| Compound | Symmetry | Case | Theory | Remark | Average volume per atom [Å^3/atom] | experiment |
|---|---|---|---|---|---|---|
| Mo2N3Nb | P-3m1 | - | DFT (LDA) | - | 10 | - |
| BaBiNaO6Ti | F-43m | uniaxial [001] strain of +2% | DFT-PBEsol | - | 14 | - |
| PbS2Zn | Cm | - | rev-vdW-DF2 | - | 25 | - |
| Pb6S2SeTe3 | P31m | - | DFT-PBE | - | 40 | - |
| FeGeMg | P-62m | - | DFT-r2SCAN | doubtful | 16 | - |
| ordered Ti0.5Hf0.5Si | Pmmm | - | SCAN | - | 16 | - |
| GaAl2As3 | Cmcm | at 6 GPa | AM05 | - | 21 | - |
| ordered WS0.5Se1.5 | P-6m2 | - | rev-vdW-DF2 | - | 20 | - |
| P2PbSn | R3m | - | PBE+D3(BJ) | - | 30 | - |
| Co3PtSi4 | R3 | - | DFT-PBE | - | 12 | - |
| α-BLiO2 | - | uniaxial [001] strain of -0.75% | CHGNet 0.3.0 (machine-learned potential) | doubtful: it relaxed to a cell whose proportions differ from the given one's by over 8% | 10 | unstrained BLiO2 (P21/c): volume = 9.26 Å³/atom (diffraction) |
| BCo | Pnma | - | PET-OMat-S (machine-learned potential) | - | 8 | volume = 7.86 Å³/atom (diffraction) |